{"compound": "calcite-type aluminum orthoborate", "method": "r²SCAN", "shear modulus of elasticity [GPa]": 153, "E [GPa]": 375}
{"compound": "PrB2O4Cl(12-1) surface", "space_group": "P21", "method": "r2SCAN+rVV10", "remark": "perhaps lowered by a distortion", "surface energy σ [J m-2]": 1.19}
{"compound": "Co2MnSi", "space_group": "Imm2", "observed": "Co2MnSi (L2_1 full Heusler, Fm-3m): saturation moment per atom = 1.268 μB (4 K, neutron diffraction)", "method": "r²SCAN", "net spin moment [μB per atom]": 1.52}
{"compound": "TlAuSe", "space_group": "Pmma", "method": "r²SCAN", "atomic volume [Å³/atom]": 28.6}
{"compound": "Ba2Zr3S8", "space_group": "C2/m", "method": "r2SCAN+rVV10", "shear modulus of elasticity [GPa]": 14, "E [GPa]": 39}
{"compound": "Cs8AuTl6In5", "space_group": "R-3c", "method": "r2SCAN+rVV10", "D_calc [g/cm³]": 5.96, "energy relative to competing phases [meV per atom]": -6, "cohesive energy [eV per atom]": 2.15}
{"compound": "BaMoSe4", "space_group": "P4/nbm", "method": "r²SCAN", "formation energy [eV per atom]": -1.03}
{"compound": "Pt2SnVSe6", "space_group": "Pm", "method": "r2SCAN+rVV10", "atomic volume [Å³/atom]": 21.7}